Simulation summary

We ran HSE06 on hexagonal RbU(SO4)2 (space group P63/mmc) and found that its sizes of the largest moments within atomic spheres (U) is 2.61 μB.

We ran HSE06 on monoclinic ZnNiF4 (space group C2/c) and found that its sizes of the largest moments within atomic spheres (Ni) is 1.77 μB.

When orthorhombic TlAcMn2O6 (space group Imm2) is calculated with HSE06, the sizes of the largest moments within atomic spheres (Mn) is 3.41 μB.

When triclinic Cu4MgGa2Al2O4(AsO4)4 (space group P1) is calculated with HSE06, the sizes of the largest moments within atomic spheres (Cu) is 0.77 μB.

When monoclinic NaCrAs2O7 (space group C2) is calculated with HSE06, the sizes of the largest moments within atomic spheres (Cr) is 2.47 μB.

We ran HSE06 on monoclinic AcAg2O4 (space group C2/c) and found that its sizes of the largest moments within atomic spheres (Ag) is 0.46 μB and its sizes of the largest moments within atomic spheres (O) is 0.13 μB.

When KAg4Hg3F12 (space group Im-3) is calculated with HSE06, the sizes of the largest moments within atomic spheres (Ag) is 0.17 μB.

When La2NiRuO6 (space group R-3) is calculated with HSE06, the sizes of the largest moments within atomic spheres (Ni) is 1.69 μB and the sizes of the largest moments within atomic spheres (Ru) is 1.15 μB.

When C12H12Cl2CuN4O10 (space group P-1) is calculated with HSE06, the sizes of the largest moments within atomic spheres (Cu) is 0.74 μB.

We ran HSE06 on Ti3V2O9 (space group C2/c) and found that its sizes of the largest moments within atomic spheres (V) is 1.44 μB.

When Na(O2)4 (space group R-3m) is calculated with HSE06, the sizes of the largest moments within atomic spheres (O) is 0.55 μB.

We ran HSE06 on rhombohedral Sr7CaMnTi7O24 (space group R3m) and found that its sizes of the largest moments within atomic spheres (Mn) is 2.60 μB.

We ran HSE06 on InV2O6 (space group C2) and found that its sizes of the largest moments within atomic spheres (V) is 0.75 μB.

We ran HSE06 on Cu3Al2(SeO3)6 (space group P21/c) and found that its sizes of the largest moments within atomic spheres (Cu) is 0.77 μB and its sizes of the largest moments within atomic spheres (O) is 0.11 μB.

When cubic Ti3SiN4 (space group Pm-3m) is calculated with HSE06, the sizes of the largest moments within atomic spheres (Ti) is 0.27 μB.

We ran HSE06 on orthorhombic Sc2Te (space group Immm) and found that its sizes of the largest moments within atomic spheres (Sc) is 0.32 μB.

When Co3Al2Si3 (space group P-1) is calculated with HSE06, the sizes of the largest moments within atomic spheres (Co) is 0.74 μB.

When orthorhombic Ag3P2O7 (space group Imma) is calculated with HSE06, the sizes of the largest moments within atomic spheres (Ag) is 0.51 μB.

We ran HSE06 on monoclinic Ca2MoF8 (space group C2/m) and found that its sizes of the largest moments within atomic spheres (Mo) is 1.16 μB.

We ran HSE06 on rhombohedral SrCoF6 (space group R-3) and found that its sizes of the largest moments within atomic spheres (Co) is 0.92 μB.

When trigonal Tl3CaCu2F9 (space group P-3m1) is calculated with HSE06, the sizes of the largest moments within atomic spheres (Cu) is 0.86 μB.

We ran HSE06 on Nb2SiS10 (space group P21212) and found that its sizes of the largest moments within atomic spheres (Nb) is 0.29 μB.

We ran HSE06 on rhombohedral manganese(III) oxide (Mn2O3) (space group R-3) and found that its sizes of the largest moments within atomic spheres (Mn) is 4.49 μB. In the lab, Mn2O3 (Pbca) shows an ordered moment of 3.3 μB (for Mn, 2 K, neutron powder diffraction).

When monoclinic BaCaCuS3 (space group C2/m) is calculated with HSE06, the sizes of the largest moments within atomic spheres (Cu) is 0.42 μB and the sizes of the largest moments within atomic spheres (S) is 0.16 μB.

We ran HSE06 on hexagonal CeAmCl6 (space group P-6) and found that its sizes of the largest moments within atomic spheres (Am) is 5.82 μB and its sizes of the largest moments within atomic spheres (Ce) is 0.99 μB.

We ran HSE06 on orthorhombic neodymium chromite (remark: 4f moments left out) and found that its sizes of the largest moments within atomic spheres (Cr) is 2.41 μB. In experiments on it, the ordered moment is 2.55 μB (for Cr, 4.2 K).

When monoclinic YFeF6 (space group C2/m) is calculated with HSE06, the sizes of the largest moments within atomic spheres (Fe) is 4.11 μB.

We ran HSE06 on A-site-ordered perovskite YCu3Mn4O12 and found that its sizes of the largest moments within atomic spheres (Mn) is 2.90 μB and its sizes of the largest moments within atomic spheres (Cu) is 0.72 μB.

We ran HSE06 on tetragonal Tl2CrBr4 (space group I4/mmm) and found that its sizes of the largest moments within atomic spheres (Cr) is 3.58 μB.

When monoclinic Ni3Ti2Te3O16 (space group Cm) is calculated with HSE06, the sizes of the largest moments within atomic spheres (Ni) is 1.71 μB.

When Ba2Cu7(AsO4)6 (space group P-1) is calculated with HSE06, the sizes of the largest moments within atomic spheres (Cu) is 0.78 μB.

We ran HSE06 on monoclinic AgVCl5 (space group C2/c) and found that its sizes of the largest moments within atomic spheres (V) is 0.88 μB.